Computed values

Within PET-MAD-S 1.6 (machine-learned potential), the Ru-Ni compound RuNi [R-3m] ((0001)-plane biaxial strain: +0.75%) is found to have an average volume per atom of 12.2 Å^3/atom. Within PET-OMat-S (machine-learned potential), Pb2ZrTiO6 (lead zirconate titanate 50/50) [I4/m] ((001)-plane biaxial strain: +0.8%) is found to have an average volume per atom of 13.6 Å^3/atom. Within optB86b-vdW, β′-CuZn is found to have an average volume per atom of 12.7 Å^3/atom. As measured, it has a volume of 12.77 Å³/atom (diffraction). trigonal elemental selenium (external pressure of 6 GPa) was studied in PET-MAD-S 1.6+D3(BJ) (machine-learned potential), where its average volume per atom equals 22.1 Å^3/atom. As measured, Se (P3121) at ambient pressure has a volume of 26.10 Å³/atom (diffraction). Within rev-vdW-DF2, cuprite-type disilver oxide is found to have an average volume per atom of 17.9 Å^3/atom. In the lab, Ag2O (Pn-3m) shows a volume of 17.50 Å³/atom (diffraction). Within SevenNet-0+D3(BJ) (machine-learned potential), Bi2 S3 Sb2 Te3 [R3m] ((001)-plane biaxial strain: +3%) is found to have an average volume per atom of 28.8 Å^3/atom. Within PET-OMat-S (machine-learned potential), K1 Sb1 Se2 [P2/c] (ε_[001] = +3%, uniaxial) is found to have an average volume per atom of 35.2 Å^3/atom. Measurements on unstrained K1 Sb1 Se2 (P-1) find a volume of 30.48 Å³/atom (diffraction). Within GFN1-xTB (tight binding), SiC [P3m1] (remark: doubtful: it relaxed to a cell whose proportions differ from the given one's by over 8%) is found to have an average volume per atom of 11.8 Å^3/atom. In the lab, SiC (R3m) shows a volume of 10.33 Å³/atom (diffraction).